DFT results

At the DFT (PBEsol) level, NaGeP in P6_3mc shows a m_e* of 0.26 mₑ.

At the SCAN level, Al5InP2As4 in P3m1 shows a m_e* of 0.33 mₑ.

According to vdW-DF-cx, LaYAl2O6 in Imm2 (at 6 GPa) has a m_e* of 0.75 mₑ.

According to MS2, Ge2SSe in Pmn2_1 (+1.6% biaxial strain in (010), no Poisson relaxation) has a m_e* of 0.62 mₑ.

At the HSE12 level, Rb2LiScH6 in Fm-3m shows a m_e* of 0.73 mₑ.

According to r2SCAN meta-GGA, Mg2PbHg4Te7 in R3m (remark: doubtful: the gap is so narrow that the bands may be inverted) has a m_e* of 0.06 mₑ.

According to DFT-LDA, CsKCa2As2 in P4mm has a m_e* of 0.22 mₑ.

According to r²SCAN+rVV10, InGaS3 in Cmc2_1 ((010)-plane biaxial strain: -1.2%) has a m_e* of 0.25 mₑ.

At the GLLB-SC level, SrTa2O6 (strontium metatantalate) in C2/m ((100)-plane biaxial strain: +1.5%) shows a m_e* of 1.43 mₑ.

At the MVS level, 2H-YCuO2 ((10-10)-plane biaxial strain: -2.4%) shows a m_e* of 0.75 mₑ.

According to HSE06 hybrid DFT, Mg2LuBiO6 in R3 has a m_e* of 0.47 mₑ.

According to r2SCAN meta-GGA, Sr4MgZnSb4 in Cm ((001)-plane biaxial strain: -0.75%) has a m_e* of 0.30 mₑ.

According to DFT-LDA, a sheet of ScSbSe3 (+1.6% biaxial strain in its plane) has a m_e* of 0.19 mₑ.

At the DFT-LDA level, C4F6 in R-3m (remark: doubtful) shows a m_e* of 4.66 mₑ.

According to r2SCAN meta-GGA, ZnIn4P4Se in R3m ((0001)-plane biaxial strain: +1.6%) has a m_e* of 0.08 mₑ.

According to r²SCAN+D3(BJ), Pt3Nb2S8 in P-3m1 has a m_e* of 0.99 mₑ.

According to r2SCAN meta-GGA, Cd2Zn3SSe4 in R3m has a m_e* of 0.12 mₑ.

According to DFT-LDA, C16H6Cl2N4 in P2_1/c (pressure: 4 GPa) has a m_e* of 1.38 mₑ.

At the HSE06 hybrid DFT level, SiC2N4 in Pn-3m ((001)-plane biaxial strain: +3%) (remark: doubtful) shows a m_e* of 2.39 mₑ.

At the r2SCAN meta-GGA level, thortveitite-type indium digermanate in C2/m (shear strain of +3% between the [001] and [010] directions) shows a m_e* of 0.26 mₑ.

At the DFT (PBEsol) level, Ba5Sb2OS in P4/mmm shows a m_e* of 0.19 mₑ.

According to r2SCAN meta-GGA, C10H4N4S4 in P2_1/c has a m_e* of 3.11 mₑ.

At the rev-vdW-DF2 level, Sr2TeCl2 in P-3m1 (fixed Ca2TeCl2 cell) shows a m_e* of 0.46 mₑ.

According to r²SCAN+rVV10, BaCaHf2O6 in Fm-3m (on the lattice of BaSrHf2O6) has a m_e* of 0.50 mₑ.

According to HSE06 hybrid DFT, Rb3K2AuSb2 in R-3m has a m_e* of 0.20 mₑ.

At the rev-vdW-DF2 level, NbF5 (niobium(V) fluoride) in P4/n (pressure: 4.5 GPa) shows a m_e* of 2.52 mₑ.

In experiments on unstrained InGaZnO4 (R-3m), the electron mass is 0.2 m_e (Seebeck coefficient against carrier density). According to r²SCAN+D4, InGaZnO4 (indium gallium zinc oxide) in R3m ((11-20)-plane biaxial strain: +1.5%) has a m_e* of 0.22 mₑ.

At the DFT (PBEsol) level, Sc6AlGaN8 in C2 shows a m_e* of 0.33 mₑ.

According to HSE06 hybrid DFT, GaAlPAs in P3m1 ((0001)-plane biaxial strain: +3%) has a m_e* of 0.13 mₑ.

At the r²SCAN+D3(BJ) level, C4H6N4O3Se2 in P-1 ((100)-plane biaxial strain: -2.4%) (remark: doubtful) shows a m_e* of 4.12 mₑ.

According to rMGGAC, Ag2GeS3 in Cc ((001)-plane biaxial strain: +3%) has a m_e* of 0.21 mₑ.

According to HSE06+D3, C2H4O2SSe in Pc (-2% strain applied along the [010] axis) has a m_e* of 1.11 mₑ.